A (110) thin film of AlN (thickness of about 11 Å, with substitution of the outermost Al by Ga) was studied in HSE06@PBE, where its calculated direct gap Eg,dir equals 3.885 eV.
Within rev-vdW-DF2, PtSeTe (space group P3m1) is found to have a density of electronic states g(E) within roughly 0.2 eV on either side of the Fermi level of 0.359 states/eV per atom.
Within DFT (PBE), ordered Ta₀.₅Nb₀.₅N (space group Imm2) is found to have a cell parameter a of 2.956 Å, a unit cell dimension b of 5.782 Å and a lattice constant c of 5.119 Å.
K₄NaAgCl₆ (space group Cmmm) was studied in DFT (PBE), where its mean nearest-neighbour (NN) distance of silver for a coordination number of 6 equals 2.980 Å.
InGa₃Al₄N₈ (space group P1) was studied in DFT (PBE), where its atomic volume equals 12 Å3/atom.
N replacing O (NO) (site 1 of 3) in beta-Ga₂O₃ (site fraction 1/18) was studied in r²SCAN+D3(BJ) (remark: doubtful: it includes the strain energy of another functional's geometry), where its ΔE_sub equals 4.3 eV.
A neutral vacancy on the In sublattice (VIn) in InGaNAs (space group R3m) (28-atom supercell, referenced to the pure elements) was studied in DFT (PBE), where its formation energy E_f equals 3.1 eV.
NbSnSe₄ (space group P2/m) was studied in MACE-MPA-0 (machine-learned potential) (remark: doubtful: it includes the strain energy of another functional's geometry), where its formation enthalpy equals -0.5 eV atom⁻¹.
Experimentally, Ge (Fd-3m) has a shear modulus of 55.3 GPa, a Young's modulus of 132 GPa, a C11 of 129 GPa (diamond), a C12 of 48.23 GPa (single crystal, 298 K), a C44 of 68 GPa (single crystal, 298 K, adiabatic) and a Poisson's ratio of 0.27 (298 K). Within r2SCAN meta-GGA, Ge-I is found to have a G_VRH of 54.68 GPa, a Hill-averaged Young's modulus of 130.6 GPa, an elastic stiffness constant C11 of 125.7 GPa, an elastic stiffness constant C12 of 43.96 GPa, an elastic stiffness constant C44 of 66.46 GPa and a Poisson's ratio (Hill) of 0.194.
In3Ga2AsSb4 (space group R3m) was studied in PET-OMAD-S (machine-learned potential), where its bulk elastic modulus equals 44 GPa.
the InTe(110) surface (space group C2/m) (t_film = 8.3 Å) was studied in WC (remark: doubtful: it includes the strain energy of another functional's geometry), where its surface formation energy equals 0.2 J/m^2.
In the lab, GaSe (P-6m2) shows an ionisation energy of 5.4 eV (ultraviolet photoemission in ultrahigh vacuum). An atomically thin sheet of delta-GaSe (2L) was studied in HSE06 hybrid DFT, where its ionization energy equals 5.9 eV.
the ordered Sn₀.₂₅Ge₀.₇₅(11-20) surface (space group R3m) (H-terminated 6.4 Å slab) was studied in DFT (PBE), where its distance between the slab's top and bottom atomic planes, not counting H equals 4.319 Å and its d_min (non-H atoms only) equals 2.476 Å.
the B1 SrTe(110) surface (t_film = 9.4 Å) was studied in DFT (PBE) (remark: doubtful: it includes the strain energy of another functional's geometry), where its surface formation energy equals 0.5 J/m^2.
The neutral Ga self-interstitial (Gaᵢ) in In₂GaAlO₆ (space group P-6m2) (30-atom supercell, referenced to the pure elements) was studied in PBEsol+D3(BJ) (remark: doubtful: it includes the strain energy of another functional's geometry), where its formation energy E_f equals 3.6 eV.
Experiment gives SiO2 (amorphous) an ionisation energy of 9.4 eV. Within DFT-LDA, the alpha-cristobalite SiO₂(100) surface (space group P4₁2₁2) (t_film = 5.0 Å) is found to have an ionization energy of 8.9 eV.
A neutral vacancy on the Al sublattice (VAl) (site 2 of 2) in ScGaAl₂N₄ (space group Pm) (32-site supercell) was studied in r2SCAN meta-GGA, where its mean outward relaxation of the nearest neighbours around the defect equals 0.275 Å and its maximum host-atom displacement equals 0.356 Å.
the Al₃PAs₂(11-20) surface (space group P3m1) (t_film = 4.0 Å) was studied in PBE+D3 (remark: doubtful: it includes the strain energy of another functional's geometry), where its surface formation energy equals 0.8 J/m^2.
Within r2SCAN meta-GGA, the TiVO₄(100) surface (space group P-42₁m) (t_film = 9.1 Å) is found to have a calculated electronic band gap of 0.3 eV.
Within DFT-LDA, Ga₃AsP₂O₁₂ (space group C2) is found to have an average electron effective mass of 0.57 m₀.
A sheet of W2MoS4Se2 (space group Cm) (1 layer) was studied in rVV10 (remark: doubtful), where its ionization energy equals 5.9 eV.
Within HSEsol, the O3-type NaCrS₂(11-20) surface (t_film = 7.1 Å) is found to have an ionization energy of 5.3 eV.
Experiment gives YNbO4 (C2/c) a band gap of 4.55 eV (monoclinic fergusonite, powder, UV-vis diffuse reflectance). fergusonite YNbO4 (space group C2/c) was studied in HSE06@PBE, where its calculated electronic band gap equals 5.6 eV.
A neutral C interstitial in V6O7F5 (space group Amm2) (36-atom cell) was studied in DFT (PBE), where its density of electronic states g(E) within roughly 0.4 eV on either side of the Fermi level equals 0.469 states/eV per atom, its spin polarisation of the electronic states near the Fermi level equals 97.86 %, its M_tot per cell equals 20 μB and its largest on-site spin moment equals 2.018 μB.
Within DFT (PBEsol), the RuCoSi₂Sb₂(11-20) surface (space group R3m) (t_film = 4.2 Å) is found to have a vacuum work function of 4.6 eV.
An atomically thin sheet of Zr₂TiSe₆ was studied in DFT-LDA, where its ionization energy equals 5.6 eV.
Within DFT (PBE), TaMo₅ (space group Cmmm) is found to have a density of electronic states g(E) within roughly 0.2 eV on either side of the Fermi level of 0.539 states/eV per atom.
Measurements on NiCl2 (R-3m) find an ordered moment of 2.11 μB (for Ni). Within PBE+D2, CdCl2-type NiCl₂ is found to have a largest on-site spin moment of 1.469 μB.
Within DFT (PBE), GeSnC2 (space group R3m) is found to have an atomic volume of 15 Å3/atom.
the AgCuAl(100) surface (space group Imm2) (t_film = 7.6 Å) was studied in DFT-LDA, where its vacuum work function equals 4.4 eV.
Within DFT (PBEsol), the ordered TaAs₀.₅P₀.₅(100) surface (space group Imm2) (t_film = 8.4 Å) is found to have an average nearest-neighbor distance of 2.483 Å, a distance between the top and bottom atomic planes of the slab of 7.053 Å and a closest atom–atom distance of 2.346 Å.
Within WC, Sn3GeTe2Se2 (space group Cm) (remark: doubtful: it includes the strain energy of another functional's geometry) is found to have an E_mix (ref. Sn₃GeTe₄ and Sn₃GeSe₄, both R3m) of 16.85 meV/atom.